DFT results

As measured, ZrAl3 (D023 tetragonal (tI16), I4/mmm) has a formation enthalpy of -206.4 kJ/mol (298 K, solution calorimetry in liquid Al). DFT (r2SCAN) gives D022 ZrAl$_3$ an E$_{form}$ of -0.49 eV/atom.
DFT (r2SCAN) predicts that LaCuAuSn$_2$ (P4/nmm, #129) has a La-5d N(E$_F$) per eV per La atom of 0.55, a La-4f N(E$_F$) per eV per La atom of 0.12, a Cu-3d N(E$_F$) per eV per Cu atom of 0.095, an Au-5d N(E$_F$) per eV per Au atom of 0.11, a Sn-5s N(E$_F$) per eV per Sn atom of 0.043 and a Sn-5p N(E$_F$) per eV per Sn atom of 0.37.
r2SCAN+rVV10 shifted to the HSE06 gap predicts that Cs$_5$NbO$_4$F$_2$ (Amm2, #38) has a direct absorption edge (α = 1 μm⁻¹) of 5.81 eV, a calculated excess of the optical onset over the energy gap of 0.61 eV, a direct absorption edge (α = 10 μm⁻¹) of 6.72 eV, an α$_{dir}$(589 nm) of 0.00 per μm and a theoretical maximum power conversion efficiency of a 0.5 μm thick solar cell from direct absorption of 0.0 %.
DFT (r2SCAN) predicts that HfTiPt$_6$ (P4/mmm, #123) has a ρλ along the worst axis of 66.4 ×10⁻¹⁶ Ω m².
DFT (r2SCAN) gives Sc$_9$Mg$_3$O$_2$ (P-3m1, #164) a J$_s$ of 0.024 T and a degree of spin polarisation at the Fermi energy of 12 %.
DFT (r2SCAN) gives LaPd$_2$InGa$_2$ (P-3m1, #164) a n(Ga 4p) per atom summed over filled states of 2.1 and a Ga 4p-band center vs. E$_F$ (occupied states) of -2.63 eV.
DFT (r2SCAN) gives K4V2O3(SO4)4 (P-1) a m*$_h$ (19° off [011]) of 46 m_e.
As measured, Lu2Si2O7 (C2/m) has an optical gap of 7.15 eV (10 K, exciton peak in synchrotron VUV luminescence excitation). hybrid DFT (HSE06) predicts that α-Lu$_2$Si$_2$O$_7$ has a calculated E$_g$ (direct) of 6.51 eV and a calculated E$_{gap}$ with SO coupling of 6.34 eV.
r2SCAN+rVV10 gives Cs$_2$Th$_2$SnTe$_6$ (C2/m, #12) an average Bader charge of Cs of 0.79 e, an average Bader charge of Th of 2.05 e, an average Bader charge of Sn of 0.77 e and an average Bader charge of Te of -1.07 e.
DFT (r2SCAN) predicts that KTlCdF$_4$ (I4mm, #107) has a closest Cd–F contact distance of 2.19 Å, a closest Tl–F contact distance of 2.46 Å and a closest K–F contact distance of 2.60 Å.
DFT (r2SCAN) predicts that BaIr2GaB (I4mm) has a Ba-5d N(E$_F$) per eV per Ba atom of 0.19, an Ir-5d N(E$_F$) per eV per Ir atom of 0.11, a Ga-4s N(E$_F$) per eV per Ga atom of 0.003, a Ga-4p N(E$_F$) per eV per Ga atom of 0.10 and a B-2p N(E$_F$) per eV per B atom of 0.11.
r2SCAN+rVV10 gives CsCuMnSe3 (P21/m) a n(Cs 5p) per atom summed over filled states of 6.0, a Cs 5p-band center vs. E$_F$ (occupied states) of -9.13 eV, a n(Cu 3d) per atom summed over filled states of 9.7, a Cu 3d-band center vs. E$_F$ (occupied states) of -2.48 eV, a n(Mn 3d) per atom summed over filled states of 5.3 and a Mn 3d-band center vs. E$_F$ (occupied states) of -3.69 eV.
Measurements on V2Te2O9 (Fdd2) find an optical gap of 2.0 eV (roughly, from the cutoff near 620 nm, at an unstated temperature, by optical transmission, on a single crystal). DFT (r2SCAN) predicts that V$_2$Te$_2$O$_9$ (P2$_1$/c, #14) has a calculated spin-orbit-corrected direct band-gap energy of 2.23 eV.
r2SCAN+rVV10 shifted to the HSE06 gap predicts that NbI$_2$Br$_2$ (Immm, #71) has a static index of refraction (electronic only) of 2.60, an electronic dielectric constant of 6.76, a n at 589 nm of 3.14, a long-wavelength Δn of 0.220, a birefringence at 589 nm of 0.357 and a direct absorption edge (α = 1 μm⁻¹) of 1.98 eV.
DFT (r2SCAN) predicts that Mg$_8$Ir$_4$B (Fd-3m, #227) has a Fermi-level density of states of 0.36 per eV per atom.
DFT (r2SCAN) gives FeTa$_4$S$_8$ (P6$_3$/mmc, #194) a mean Fe spin magnetic moment including the spin polarization it induces of 3.31 Bohr magnetons.
DFT (r2SCAN) gives RuCu$_2$Zn$_5$ (I4/mmm, #139) an E$_{form}$ of -0.14 eV/atom.
DFT (r2SCAN) predicts that Mg2CrPd9 (P4/mmm) (remark: metallic, and in good metals electrons carry most of the heat) has a Pugh's ductility index (B/G) of 3.07, a longitudinal wave velocity of 4.71 km/s, a speed of sound (transverse waves) of 2.25 km/s, a mean sound speed of 2.53 km/s, a Debye characteristic temperature of 305 K and a minimum lattice thermal conductivity κ$_{min}$ of 0.84 W/(m K).
DFT (r2SCAN) predicts that SrCoIn5 (P4/mmm) has an average Bader charge of Sr of 1.21 e, an average Bader charge of Co of -0.42 e and an average Bader charge of In of -0.16 e.
DFT (r2SCAN) gives CoNiPdPt (I-4m2, #119) an interband ε$_2$ averaged over 800–2500 nm of 40.
DFT (r2SCAN) predicts that γ-BaAlF5 (P21) has an effective mass of electrons of 0.52 m_e.
DFT (r2SCAN) gives Y$_6$GaAl$_2$ (Immm, #71) a R(450 nm) of 48 %, a R(550 nm) of 54 %, a R(633 nm) of 55 % and a R(650 nm) of 55 %.
DFT (r2SCAN) predicts that Ti3NbMn4 (Pmmm) has a logarithmic derivative of the magnetic moment with respect to volume of 4.60 and an incompressibility K of 129 GPa.
DFT (r2SCAN) predicts that V2SnC MAX phase (P63/mmc) has an incompressibility K of 136 GPa.